## C2Fe2Sr (I4/mmm)
hybrid DFT (HSE06) results
remark: without LO-TO splitting
highest phonon wavenumber at q = 0 (without LO–TO splitting): 613 cm⁻¹

## Ge2S10Sn3 (P-3m1), constrained to the Sn3Ge2Se10 lattice
rVV10 results
remark: without LO-TO splitting
highest phonon wavenumber at q = 0 (without LO–TO splitting): 298 cm⁻¹

## Al2IrRh (Fm-3m)
hybrid DFT (HSE06) results
remark: doubtful: it includes the strain energy of another functional's geometry
formation energy from the elements: -1.3 eV/atom

## C5Si3 (Cm)
revPBE0 results
volume per atom: 9 Å3/atom

## La4O4Se3 (Amm2), -1.6% biaxial strain parallel to (010)
DFT-LDA results
ΔE vs. the undeformed cell: 5.432 meV atom⁻¹
average in-plane stress (tensile positive): -2.762 GPa

## Au3F2S (Immm), ε_[100] = +2.4%, uniaxial
DFT-LDA results
calculated VBM–CBM gap: 0.0 eV

## Pd2ScSi2 (I4/mmm)
DFT (PBEsol) results
lowest optical phonon frequency at Γ (imaginary shown as negative): 90.73 cm⁻¹

## Ga4HfSb4Ti3 (I4mm)
DFT (PBEsol) results
density of electronic states g(E) within roughly 0.4 eV on either side of the Fermi level: 0.772 states/eV per atom
Hill-averaged shear modulus G_H: 50.56 GPa
modulus of elasticity (Hill average): 129.7 GPa
highest zone-center phonon frequency of the computed cell: 257.0 cm⁻¹
mixing enthalpy with respect to P4/nmm TiGaSb and P4/nmm HfGaSb: 7.910 meV atom⁻¹
ν_H: 0.283

## MgPbSnS3 (P3m1)
GLLB-SC results
average electron effective mass: 0.33 m_0

## Te4Sb3AsI4 (Cm)
rVV10 results
volume per atom: 37 Å3/atom

## Mg2Cu (P63/mmc), on the lattice of Mg2Pd
hybrid DFT (HSE06) results
density of electronic states g(E) within roughly 0.2 eV on either side of the Fermi level: 0.240 states/eV per atom

## AuGa3Sr (I4mm)
SevenNet-l3i5 (machine-learned potential) results
Hill-averaged shear modulus G_H: 13.57 GPa
modulus of elasticity (Hill average): 37.72 GPa
elastic constant C11: 69.41 GPa
elastic constant C12: 42.71 GPa
elastic constant C13: 51.73 GPa
elastic constant C33: 90.13 GPa

## Hg3TeS2 (C2)
optB88-vdW results
formation energy from the elements: -0.2 eV/atom

## CoIrSb2Te2 (P21)
DFT (PBEsol) results
volume per atom: 21 Å3/atom

## NaO4OsRb (I-4)
hybrid DFT (HSE06) results
remark: without LO-TO splitting
highest phonon wavenumber at q = 0 (without LO–TO splitting): 932 cm⁻¹

## ZrAuIn (P63/mmc)
HISS results
density of electronic states g(E) within roughly 0.2 eV on either side of the Fermi level: 0.255 states/eV per atom

## BeBr3Cs (C2/m)
DFT (PBEsol) results
mean high-frequency relative permittivity: 3.011
isotropically averaged refractive index n(λ → ∞): 1.735

## C3ClN (P21/m)
r2SCAN+D3(BJ) results
average electron effective mass: 1.18 m_0

## GaN5Sc4 (C2/m)
hybrid DFT (HSE06) results
a: 10.38 Å
unit-cell edge length b: 3.141 Å
c-axis lattice parameter: 7.675 Å
mass per unit volume: 4.849 g/cm^3
mean nearest-neighbour distance: 2.201 Å
β (conventional cell): 119.0 degrees

## hexagonal-diamond Ge (P63/mmc)
vdW-DF3-opt2 results
volume per atom: 23 Å3/atom
experiment: Ge (Fd-3m): volume = 22.64 Å³/atom (298 K, diffraction)

## Ca2CuZn3 (R-3m)
DFT (PBEsol) results
density of electronic states g(E) within roughly 0.2 eV on either side of the Fermi level: 0.544 states/eV per atom
Hill-averaged shear modulus G_H: 30.39 GPa
modulus of elasticity (Hill average): 77.85 GPa
elastic constant C11: 101.7 GPa
elastic constant C12: 37.80 GPa
elastic constant C13: 37.67 GPa

## Ni2OSe (Fmmm)
AM05 results
formation energy from the elements: -0.1 eV/atom

## Al5Cu3 (Amm2)
HISS results
volume per atom: 14 Å3/atom

## Mg2STe3Zn2 (Pmm2), ε_[100] = +2%, uniaxial
DFT (PBEsol) results
calculated minimum vertical band gap: 1.183 eV

## Sr2ZnNAs (P21/m), on the lattice of Ba2ZnNAs
DD-RSH-CAM results
calculated minimum vertical band gap: 1.145 eV

## Al3Co2Ni (C2/m)
HISS+SOC results
volume per atom: 12 Å3/atom

## tetragonal scheelite BiO4V
DFT-LDA results
remark: without LO-TO splitting
highest phonon wavenumber at q = 0 (without LO–TO splitting): 825 cm⁻¹
experiment: BiO4V (C2/c): highest zone-centre phonon = 831 cm⁻¹ (295 K, Raman scattering)

## Ca3O6W (P21/c), +2.4% biaxial strain parallel to (100)
PET-OMat-S (machine-learned potential) results
lowest optical phonon frequency at Γ (imaginary shown as negative): 73.77 cm⁻¹

## AsGa2N (P-4m2)
SevenNet-l3i5+D3(BJ) (machine-learned potential) results
remark: doubtful: it relaxed to a cell whose proportions differ from the given one's by over 8%; without LO-TO splitting
highest phonon wavenumber at q = 0 (without LO–TO splitting): 432 cm⁻¹

## Ba2SrCa (F-43m)
DFT (PBEsol) results
remark: doubtful
average electron speed at the Fermi level: 2.055 10⁵ m/s

## Hg2MgTe4Zn (R3m)
HISS results
lowest optical phonon frequency at Γ (imaginary shown as negative): 21.53 cm⁻¹

## Cs2F4O2W (C2/m)
DFT (r2SCAN) results
average distance from Cs to its 12 nearest neighbors: 3.230 Å